crystal	space group	case	experiment	theory	calculated energy band gap [eV]
ordered In₀.₅Ga₀.₅Bi	I-42d	-	-	DFT-r2SCAN	0.0
gamma-GaSe	R3m	+1.6% axial strain in the [11-20] direction	unstrained GaSe (R3m): band gap = 2.0 eV	PBE0	2.4
CaO₂	C2/c	biaxially strained by -4.5% in the (001) plane	-	r2SCANh	4.7
AgBrCl	P21/m	-	-	HSE03	0.0